First-principles data

| Crystal | Space group | Case | observed | Functional | Remark | Highest-frequency Γ mode without LO–TO splitting [cm-1] |
|---|---|---|---|---|---|---|
| α-Sn | Fd-3m | +3% biaxial strain in the (001) plane, other dimensions held | Sn (diamond cubic (alpha-Sn), Fd-3m): highest zone-centre phonon = 198 cm⁻¹ (film, 300 K, Raman spectroscopy) | PBEsol | without LO-TO splitting | 169 |
| T2-MgAl2C2 | P-3m1 | - | - | PBEsol | without LO-TO splitting | 651 |
| TiTaW2 | P4mm | - | - | PBEsol | without LO-TO splitting | 281 |
| Mn2B | I4/mcm | - | - | PET-OMAD-S (machine-learned potential) | without LO-TO splitting | 620 |
| AlGeTi3 | Pm-3m | - | - | PBEsol | without LO-TO splitting | 495 |
| As2Mg2Sr | P-3m1 | - | - | PBEsol | without LO-TO splitting | 267 |
| MoRu2Al | Fm-3m | - | - | PBEsol | without LO-TO splitting | 319 |
| Al2LiPd | Fm-3m | - | - | PET-OMAD-S (machine-learned potential) | without LO-TO splitting | 421 |
| N3VZr2 | P-3m1 | - | - | PBEsol | doubtful; without LO-TO splitting | 564 |
| wurtzite BeO | - | - | highest zone-centre phonon = 1097 cm⁻¹ (bromellite, Raman) | PBEsol | without LO-TO splitting | 871 |
| GePtZr | F-43m | - | - | MACE-MPA-0 (machine-learned potential) | without LO-TO splitting | 205 |
| tetragonal rutile O2Sn | - | - | highest zone-centre phonon = 779.5 cm⁻¹ (rutile, powder, 80 K, Raman spectroscopy) | AM05 | without LO-TO splitting | 719 |